First-principles data

[BEEF-vdW] NiCuAl4 (space group C2/m, no. 12): enthalpy of formation = -0.21 eV per atom
[PBEsol] CaSrSc4O8 (space group P-31m) (remark: without LO-TO splitting): highest-frequency Γ mode without LO–TO splitting = 852 1/cm
[PBEsol] Sn4Se3Te, 2D form (remark: doubtful): CBM effective mass = 0.08 mₑ
[r2SCAN] Al2InGa5As7Sb (space group Pm, no. 6), uniaxially strained by -1% along [001]: V/N = 24.1 Å³/atom
[MACE-MPA-0 (machine-learned potential)] Sc5NbRu8In2 (space group P2/m, no. 10): bulk modulus = 153 GPa
[mTASK] CsKTeSe (space group P3m1), +1.2% uniaxial strain along [11-20]: directionally averaged hole effective mass (harmonic mean) = 2.865 mₑ
[r2SCAN+rVV10] USi3 (space group Pm-3m, no. 221), under biaxial strain of +1% in the (001) plane: V/N = 16.2 Å³/atom; vs experiment: unstrained USi3 (Pm-3m): volume 16.36 Å³/atom (diffraction)
[SG4] SnHg2STe2 (space group P3m1, no. 156): bulk modulus = 34 GPa
[PBEsol] YPb3 (space group Pm-3m) (remark: without LO-TO splitting): highest-frequency Γ mode without LO–TO splitting = 124 1/cm
[r2SCAN-L] C2H6N10O2 (space group P-1, no. 2): theoretical min. direct gap = 3.510 eV
[PET-OMat-S (machine-learned potential)] Sc4Ru (space group I4/m, no. 87): lowest q = 0 optical phonon frequency ν_opt (minus sign if imaginary) = 81.04 1/cm
[PET-MAD-S 1.6 (machine-learned potential)] Pt10CdIn (space group Cmmm, no. 65), under biaxial strain of -0.8% in the (001) plane: V/N = 15.8 Å³/atom